{"formula": "zircon-type O4SiZr", "case": "Fe_i migration, triply positive, unpaired electrons: 5", "xc": "RPA+ on HSE06's orbitals", "remark": "this method missed its lab check", "migration barrier (along [0 0 1]) [eV]": 0.42}
{"formula": "Co2La5 (110)", "sg": "C2/c, monoclinic", "case": "La termination above Co", "xc": "r2SCAN", "work function [eV]": 2.5}
{"formula": "SnB4S7", "sg": "Pmn21", "case": "(100) surface, ending in half a plane of SnS over BS2", "xc": "r2SCAN", "empty surface states below conduction bottom [eV]": 0.71, "tensile surface stress averaged over directions [N/m]": 0.1}
{"formula": "GeO6Se2 (001)", "sg": "P2_1/c, monoclinic", "case": "O termination above Se, from the bulk band edges", "xc": "r2SCAN", "ionization potential [eV]": 8.5}
{"formula": "BaGa2O4 (10-10)", "sg": "P6_322, hexagonal", "case": "Ba2O2 termination above Ga2O3 and, on the other side, Ga2O3 termination above Ga2O3", "xc": "r2SCAN", "filled surface states above valence top [eV]": 1.15, "mean tensile surface stress averaged over directions [N/m]": 0.1}
{"formula": "CaRh2B2", "sg": "Fddd", "case": "(001) surface, ending in Rh over CaB2", "xc": "r2SCAN", "work function [eV]": 3.2}
{"formula": "V1.25In0.75O3", "sg": "C2/c, monoclinic", "case": "chemically disordered alloy", "xc": "r2SCAN+U", "mean sizes of spin moments in atomic spheres (V) [μB]": 1.50}
{"formula": "rock-salt BaO", "case": "interstitial O", "xc": "HSE06", "remark": "further charges may be stable", "transition level above valence band (0/-2) [eV]": 2.25, "transition level below conduction band (0/-2) [eV]": 1.08}
{"formula": "AgPb4O4Cl", "sg": "P4/n", "xc": "r2SCAN+rVV10", "volume [Å³ per atom]": 21, "expt.": "volume 21.02 Å³/atom (diffraction)"}
{"formula": "Bi2S3 (20-1)", "sg": "C2/m, monoclinic", "case": "S termination above S and 2 Bi", "xc": "r2SCAN+rVV10", "outer atoms move out from slab middle (S) [Å]": 0.09}
{"formula": "Na8O18Si7", "sg": "R-3m, rhombohedral", "case": "vacant O site, Wyck. 18h, x/a = 0.08, y/b = 0.92, z/c = 0.09, allowed chemical potentials that minimize the defect's E_f", "xc": "r2SCAN with HSE06 band edges", "remark": "The perfect crystal gains by a distortion that a defect or a carrier set off in another calculation, so it is probably unstable at 0 K, and these numbers are for the undistorted form", "formation energy with Fermi level at valence band top (charge +2) [eV]": -4.22, "formation energy with Fermi level at valence band top (charge +1) [eV]": -1.82, "formation energy with Fermi level at valence band top (charge 0) [eV]": 1.60, "formation energy with Fermi level at valence band top (charge -1) [eV]": 8.04, "formation energy with Fermi level at valence band top (charge -2) [eV]": 15.16}
{"formula": "antipolar orthorhombic O2Zr (112)", "case": "O termination above 2 O", "xc": "r2SCAN", "filled surface states above valence top [eV]": 0.16, "tensile surface stress averaged over directions [N/m]": 3.4}
{"formula": "S2SeSr6Te3 (010)", "sg": "C2/m, monoclinic", "case": "Sr2TeS termination above Sr2TeSe, from the bulk band edges", "xc": "r2SCAN+rVV10", "electron affinity [eV]": 2.4}
{"formula": "ZnS", "sg": "F-43m", "case": "In migration by the vacancy mechanism, zinc-blende, on Zn's site, paired with a vacancy of Zn, charge -1", "xc": "r2SCAN", "migration barrier (in all three dimensions) [eV]": 1.42, "top of the highest hop in which the guest moves [eV]": 0.93}
{"formula": "O8Sr2Zr3", "sg": "C2/m, monoclinic", "case": "vacant Zr site, Wyck. 4h, x/a = 0, y/b = 0.26, z/c = 0.5, allowed chemical potentials that minimize the defect's E_f", "xc": "r2SCAN with HSE06 band edges", "remark": "further charges may be stable", "formation energy with Fermi level in mid gap [eV]": 3.19}
{"formula": "L12 Pd3Y (111)", "sg": "Pm-3m, cubic", "case": "Pd3Y termination above Pd3Y", "xc": "r2SCAN", "surface energy [J/m²]": 1.5}
{"formula": "O7PbTi3", "sg": "P2_1/m, monoclinic", "case": "Mn substituting for Ti, 2e site (0.55, 0.25, 0.9)", "xc": "r2SCAN with HSE06 band edges", "unpaired electrons (charge 0)": 3, "unpaired electrons (charge -1)": 4, "unpaired electrons (charge -2)": 5}
{"formula": "ordered BaZr0.5Ti0.5O3", "sg": "Fm-3m, cubic", "case": "vacant Zr site, at the defect's most favorable μ limit", "xc": "r2SCAN with HSE06 band edges", "formation energy with Fermi level in mid gap [eV]": 1.20}
{"formula": "BeZnSi2P4", "sg": "I-4", "case": "As on Si's site, site 2d at 0 0.5 0.75", "xc": "HSE06", "transition level above valence band (+1/0) [eV]": 1.68, "transition level below conduction band (+1/0) [eV]": 0.29}
{"formula": "TiVO3", "sg": "R3c", "xc": "r2SCAN+U", "energy above hull [meV/atom]": 16, "density [g/cm³]": 4.69}
{"formula": "GaN0.964As0.036", "sg": "F-43m, cubic", "case": "chemically disordered alloy", "xc": "HSE06", "calculated band gap [eV]": 2.4}
{"formula": "AsF6K (11-20)", "sg": "R-3, rhombohedral", "case": "F termination above F and F", "xc": "r2SCAN", "filled surface states above valence top [eV]": 0.13, "tensile surface stress averaged over directions [N/m]": 0.2}
{"formula": "Cl2LuS2Sc", "sg": "Pmm2, orthorhombic", "xc": "r2SCAN+rVV10", "volume [Å³ per atom]": 24}
{"formula": "Ca2MnIr3", "sg": "R-3m", "case": "(0001) surface, ending in half a plane of Mn over Ca", "xc": "r2SCAN", "work function [eV]": 2.7}